{"compound": "monoclinic HfO2", "system": "+1.5% biaxial strain in the (001) plane, other dimensions held", "method": "PBE", "mean in-plane stress, positive in tension [GPa]": 7.318}
{"compound": "hexagonal MoReSe4", "space_group": "P-6m2, #187", "method": "PET-MAD-S 1.6 (machine-learned potential)", "remark": "doubtful: it includes the strain energy of another functional's geometry", "energy of formation [eV per atom]": -0.42}
{"compound": "cubic Zr3VO8", "space_group": "Pm-3m, #221", "method": "r2SCAN", "energy of formation [eV per atom]": -3.27}
{"compound": "tetragonal ordered EuCd0.4Zn0.6", "space_group": "P4/mmm, #123", "method": "PBE+U", "energy of formation [eV per atom]": -0.27}
{"compound": "rhombohedral ordered AlP0.5As0.5", "space_group": "R3m, #160", "system": "-1.5% uniaxial strain along [11-20]", "method": "PBE+D4", "energy relative to the unstrained cell [meV/atom]": 1.840, "uniaxial stress, positive in tension [GPa]": -1.846}
{"compound": "VFeP2S6", "space_group": "C2", "system": "-1% biaxial strain in the (001) plane", "method": "rVV10", "longest distance from S to its first shell of neighbours [Å]": 2.074, "strain normal to the (001) plane [%]": 0.550}
{"compound": "rhombohedral ZnCdSn2O6", "space_group": "R3, #146", "method": "PBE+D3(BJ)", "calculated smallest direct gap [eV]": 1.178}
{"compound": "Pd5InAs", "space_group": "P4/mmm", "system": "-3% biaxial strain in the (001) plane", "method": "PBEsol", "volume [Å³ per atom]": 15.4}
{"compound": "Bi2Te2Se", "system": "ultrathin sheet, +2% biaxial strain in its plane", "method": "PET-OMat-S+D3(BJ) (machine-learned potential)", "remark": "without LO-TO splitting", "top optical phonon [cm⁻¹]": 155}
{"compound": "orthorhombic Mo3ReS8", "space_group": "Pmm2, #25", "system": "-1.5% biaxial strain in the (010) plane", "method": "GFN1-xTB (tight binding)", "remark": "doubtful: it relaxed to a cell whose proportions differ from the given one's by over 8%", "volume [Å³ per atom]": 17.3}
{"compound": "rhombohedral LiAgCl2", "space_group": "R-3m, #166", "method": "LAK", "calculated smallest direct gap [eV]": 4.050}
{"compound": "hexagonal Co2Pt2GaGe", "space_group": "P-6m2, #187", "method": "MACE-MPA-0 (machine-learned potential)", "elastic constant C11 [GPa]": 181.0, "elastic constant C12 [GPa]": 268.3, "elastic constant C13 [GPa]": 106.2, "elastic constant C33 [GPa]": 248.2, "elastic constant C44 [GPa]": 19.20}
{"compound": "GeTe2", "space_group": "P42/mnm", "method": "PBE", "remark": "doubtful", "density [g/cm³]": 5.768}
{"compound": "hexagonal Ti4AlN3", "space_group": "P63/mmc, #194", "system": "-1.5% uniaxial strain along [0001]", "method": "GFN1-xTB (tight binding)", "volume [Å³ per atom]": 10.2, "experiment": "unstrained Ti4AlN3 (P63/mmc): volume = 11.33 Å³/atom (diffraction)"}
{"compound": "B1 ZnO", "system": "-1% biaxial strain in the (001) plane", "method": "WC", "calculated smallest direct gap [eV]": 2.242, "experiment": "unstrained ZnO (wurtzite, P63mc): band gap = 3.37 eV"}
{"compound": "trigonal InAgCu2", "space_group": "P-3m1, #164", "method": "PBEsol", "density [g/cm³]": 9.270, "mean distance to the nearest neighbour [Å]": 2.683, "lattice constant a [Å]": 2.929, "lattice constant c [Å]": 8.435, "mean distance from the In site to its 12 nearest neighbours [Å]": 2.836}
{"compound": "trigonal Y3Sc2GaN6", "space_group": "P3m1, #156", "method": "GLLB-SC", "hole mass (harmonic mean over directions) [m_e]": 0.649}
{"compound": "tetragonal TaWCo6", "space_group": "P4/mmm, #123", "system": "-3.6% uniaxial strain along [110]", "method": "PBE", "lattice constant a [Å]": 3.553, "lattice constant c [Å]": 7.346, "density [g/cm³]": 12.87, "mean distance to the nearest neighbour [Å]": 2.463, "shortest distance from Ta to its first shell of neighbours [Å]": 2.463, "longest distance from Ta to its first shell of neighbours [Å]": 2.586}
{"compound": "monoclinic ordered Zr0.5Ti0.5O2", "space_group": "C2/m, #12", "system": "-1.5% biaxial strain in the (001) plane", "method": "PBE", "energy relative to the unstrained cell [meV/atom]": 4.907, "mean in-plane stress, positive in tension [GPa]": -3.741}
{"compound": "ferroelectric orthorhombic ZrO2", "system": "at 7.5 GPa", "method": "LAK", "calculated smallest direct gap [eV]": 4.654, "experiment": "ZrO2 (monoclinic, P21/c) at ambient pressure: smallest direct gap = 5.3 eV (electron energy loss spectroscopy)"}
{"compound": "monoclinic In2CrNiO6", "space_group": "P21/c, #14", "method": "PBE+U", "volume [Å³ per atom]": 10.9}
{"compound": "B1 HfN", "method": "MACE-MPA-0 (machine-learned potential)", "shear modulus (Hill average) [GPa]": 128.6, "Young's modulus (Hill average) [GPa]": 335.1, "elastic constant C11 [GPa]": 505.9, "elastic constant C12 [GPa]": 172.3, "elastic constant C44 [GPa]": 108.0, "Poisson's ratio (Hill average)": 0.303, "experiment": "shear modulus = 174 GPa (rock salt), Young's modulus = 420 GPa (ceramic, 298 K, stoichiometric, porosity unknown), C11 = 679 GPa (rock salt), C12 = 119 GPa (rock salt), C44 = 150 GPa (295 K, neutron scattering), Poisson's ratio = 0.28 (sound velocity)"}
{"compound": "Fe9PtNi2", "space_group": "P4/mmm", "system": "at 15 GPa", "method": "WC", "density of states within about 0.4 eV of the Fermi level [states/eV per atom]": 1.203, "spin polarisation near the Fermi level [%]": -25.73, "largest spin moment on one atom [μB]": 2.460}
{"compound": "rhombohedral Li3CaMnAs3", "space_group": "R-3, #148", "method": "PET-OMat-S (machine-learned potential)", "lowest optical phonon at the zone centre (negative if imaginary) [cm⁻¹]": 85.87}
{"compound": "orthorhombic K2GeAs2", "space_group": "Ibam, #72", "method": "PBEsol", "longest distance from K to its first shell of neighbours [Å]": 3.549}
{"compound": "monoclinic ZnAl2ZrN4", "space_group": "Pm, #6", "method": "PBEsol", "volume [Å³ per atom]": 11.9}
{"compound": "WMo5C6", "space_group": "Amm2", "system": "-0.5% uniaxial strain along [001]", "method": "MACE-MPA-0 (machine-learned potential)", "energy relative to the unstrained cell [meV/atom]": 0.370, "uniaxial stress, positive in tension [GPa]": -2.299}
{"compound": "fluorite-type AuAl2", "method": "PET-OMat-S (machine-learned potential)", "bulk modulus [GPa]": 79}
{"compound": "trigonal V4Co6BGe6", "space_group": "P-31m, #162", "method": "PBE", "net moment [μB per atom]": 0.17}
{"compound": "InS", "system": "ultrathin sheet, +3% uniaxial strain along a shortest lattice vector", "method": "PBEsol", "calculated smallest direct gap [eV]": 1.808}
{"compound": "monoclinic YLuTa2O8", "space_group": "C2, #5", "system": "-2.4% biaxial strain in the (001) plane", "method": "HSE06@PBE", "calculated band gap [eV]": 5.92}
{"compound": "SnSi7", "space_group": "R3m", "system": "+1% biaxial strain in the (0001) plane", "method": "PBE", "lattice constant a [Å]": 4.004, "lattice constant c [Å]": 38.87, "density [g/cm³]": 2.911, "mean distance to the nearest neighbour [Å]": 2.394, "shortest distance from Si to its first shell of neighbours [Å]": 2.353, "longest distance from Si to its first shell of neighbours [Å]": 2.618}